Q: What does PBE give for ordered Sc0.8In0.2N [Immm]?
A: The a is 3.230 Å, the b-axis length is 4.559 Å, the c lattice constant is 16.09 Å, the crystallographic density Dx is 5.113 g/cm^3, the avg. NN distance rNN is 2.246 Å and the min. In–1NN distance is 2.279 Å.

Q: What does Tersoff (force field) give for ordered Ge0.625Si0.375 [R3m] (-1.5% (0001) biaxial strain)?
A: The average volume per atom is 21.1 Å³/atom.

Task: estimate the LDA result for cubic perovskite PbCsF3 (uniaxial strain ε = +0.5% along [111]).
Answer: average volume per atom 21.0 Å³/atom
In the lab, unstrained PbCsF3 (Pm-3m) shows a volume of 22.12 Å³/atom (diffraction).

Task: estimate the WC result for intermetallic HfFe6Ga6 [Immm].
Answer: calculated bandgap 0.00 eV

Q: What does GW (G₀W₀@PBE) give for Ga2AlAs3 (gallium aluminum arsenide) [P3m1]?
A: The calculated smallest direct gap is 1.442 eV.

Q: What does HSE06@PBE give for ZnSO4 [Pnma] (-3% (100) biaxial strain)?
A: The calculated bandgap is 5.92 eV.

Q: What does HSE06 give for a sheet of CdMnCl4 (+2% uniaxial strain in its plane, at right angles to a shortest lattice vector, other dimensions held)?
A: The net magnetization is 0.83 μ_B/atom.

Q: What does HSE06@PBE give for MgSn3Zn2O6 [P3m1]?
A: The calculated bandgap is 2.02 eV.

Q: What does GW (G₀W₀@PBE) give for Ta2O5 (tantalum oxide) [Cmmm]?
A: The calculated smallest direct gap is 4.041 eV.
Experiment gives Ta2O5 (Amm2) a band gap of 4.0 eV (powder, diffuse reflectance).

Q: What does PBEsol give for ordered CdS0.5Se0.5 [P3m1] ((0001) plane strained biaxially by +1%, remaining dimensions unchanged)?
A: The conduction-band effective mass is 0.07 mₑ.

Task: estimate the PBE+D3(BJ) result for Cd3Sn5O8 (cadmium tin oxide) [Imm2].
Answer: calculated bandgap 0.26 eV

Q: What does GW (G₀W₀@PBE) give for alpha-GeSe?
A: The calculated smallest direct gap is 1.125 eV.
Experimentally, GeSe (Pnma) has a smallest direct gap of 1.21 eV (orthorhombic layered, 300 K, photoreflectance).

Task: estimate the PBE result for SnSi7C8 [P3m1] (+3% uniaxial strain along [11-20]).
Answer: mean strain normal to the load axis -0.460 %

Q: What does PET-OMat-S (machine-learned potential) give for SbGaNAs [P3m1] (remark: without LO-TO splitting)?
A: The highest optical phonon frequency at Γ is 501 cm-1.

Q: What does rev-vdW-DF2 give for omega-phase Ti (under 8 GPa pressure)?
A: The average volume per atom is 15.8 Å³/atom.
Measurements on Ti (P63/mmc) at ambient pressure find a volume of 17.66 Å³/atom (diffraction).

Q: What does LDA give for CrGeTe3 [R-3] (lattice fixed to that of CrSiTe3)?
A: The maximum atom-resolved spin moment is 2.796 μB.
In experiments on unstrained CrGeTe3 (layered van der Waals crystal, ferromagnetic, R-3), the ordered moment is 3 μB (single crystal, for Cr, 10 K, magnetization).

Task: estimate the PBE+D3 result for BiSb3Se4Te2 [Pm] (+0.8% (001) biaxial strain).
Answer: E(ε) − E(0) 0.852 meV atom⁻¹ and mean in-plane normal stress in the tension-positive convention 0.575 GPa

Q: What does PBEsol give for Ti2HfMoSi4 (titanium hafnium molybdenum silicide) [Pmm2] (under 6 GPa pressure) (remark: doubtful)?
A: The N(E) within ~0.2 eV of EF is 0.599 states/eV per atom.

Q: What does PBE+U give for FeCrGaO4 (iron chromium gallium oxide) [Imma]?
A: The average volume per atom is 11.1 Å³/atom.

Q: What does rev-vdW-DF2 give for Sn2SiS4 [P2_1/c] (uniaxial strain ε = +3% along [010])?
A: The harmonic average of the effective mass of holes over crystal directions is 1.484 mₑ, the E(ε) − E(0) is 1.518 meV atom⁻¹ and the applied uniaxial stress (σ > 0 for tension) is 0.714 GPa.

Q: What does HSE06@PBE give for Sb2SSeI2 [Pmn2_1] ([100]–[001] shear strain: +5.4%)?
A: The calculated bandgap is 2.07 eV.

Q: What does PBE+D3(BJ) give for Li2InSb (lithium indium antimonide) [P4/mmm]?
A: The formation energy from the elements is -0.37 eV per atom.

Q: What does optB86b-vdW give for TaNbWC3 [P3m1] (-0.5% biaxial strain in the (0001) plane)?
A: The N(E) within ~0.2 eV of EF is 0.415 states/eV per atom.

Task: estimate the PBEsol result for intermetallic In3Sn [C2/m].
Answer: lowest optical phonon frequency at Γ (imaginary shown as negative) 17.89 cm-1